First-principles data

| Formula | Symmetry | Theory | Atomic volume [Å³ per atom] | observed |
|---|---|---|---|---|
| Li2CaNi3O8 | P4332 | r2SCAN | 10 | - |
| TeO2 | Pbcn, orthorhombic | r²SCAN+rVV10 | 17 | TeO2 (P41212): volume = 14.66 Å³/atom (diffraction) |
| HfPt6Sn intermetallic | P4/mmm, tetragonal | r2SCAN | 16 | - |
| Cs23AlTh12Se36 | Cm | HSEsol | 37 | - |
| Sc2SbAs | P4/nmm, tetragonal | r2SCAN | 23 | - |
| RbTl3Ca8CoTa10NbO39 | P1, triclinic | r2SCAN | 14 | - |
| Cs2In2Sb2As | P21/c, monoclinic | PBEsol | 36 | - |
| Ta2Co5Ni intermetallic | Amm2, orthorhombic | r2SCAN | 12 | - |